Calculations on VMoP2 (P63/mmc) with DFT-r2SCAN yield a density ρ of 6.27 g/cm3, a formation energy ΔEcp relative to the most competing phases of -2 meV atom⁻¹, an E_coh per atom of 5.08 eV per atom and a total density of states (TDOS) at EF of 0.56 per eV per atom.
With DFT-r2SCAN, we obtain for SrPd2Bi2 (I4/mmm) a volume per atom of 26.2 Å³/atom.
Calculations on Sc2O(OH)2Br2·H2O (P-1) with r²SCAN+rVV10 yield a theoretical smallest valence-to-conduction band separation at the same k-point of 4.39 eV.
With r²SCANh, we obtain for β-VTeO4 a theoretical VBM–CBM gap of 2.92 eV.
Calculations on Li2Yb3MgSn3 (P-6m2) with DFT-r2SCAN yield a total magnetic moment per atom of 0.00 Bohr magnetons per atom.
Calculations on CmB3C3 (Pm-3n) with DFT-r2SCAN yield a maximum magnetic moment on an individual atom of 6.54 Bohr magnetons, a net magnetization of 0.00 T and a magnetic energy difference ΔE = E_other − EFM (lowest-energy other order) of -10 meV per magnetic atom.
With DFT-r2SCAN, we obtain for SbSeI (Pnma) a heat of formation of -0.36 eV per atom. Experimentally, it has a formation enthalpy of -77.31 kJ/mol (powder, 298 K, electromotive force).
With PBEsol+DMFT at 600 K, we obtain for wurtzite manganese monoxide (double counting: following, kelvin: 600) a share of the density of states projected onto magnetic ions at the poorer gap edge in dynamical mean-field theory (0 if there is no gap or a wide band sets it) of 0.0 % and a DMFT average long-lived local moment per Mn atom of 4.8 Bohr magnetons.
With r²SCAN+rVV10, we obtain for CsReF6 (P-1) a volume per atom of 16.9 Å³/atom. Measurements on CsReF6 (R-3) find a volume of 18.11 Å³/atom (diffraction).
Calculations on Ca2ThP2 (R-3m) with r²SCAN+rVV10 yield a density ρ of 4.16 g/cm3, an E_coh per atom of 4.88 eV per atom and a total density of states (TDOS) at EF of 0.432 per eV per atom.
Calculations on zinc(II) cyanide (P-43m) with DFT-r2SCAN yield a total magnetic moment per atom of 0.00 Bohr magnetons per atom.
Calculations on La5NiGa2 (Fmmm) with DFT-r2SCAN yield a maximum magnetic moment on an individual atom of 0.16 Bohr magnetons, a net magnetization of 0.05 T, a Fermi-level spin polarization magnitude of 13 % and a magnetic energy difference ΔE = E_other − EFM (lowest-energy other order) of 7 meV per magnetic atom.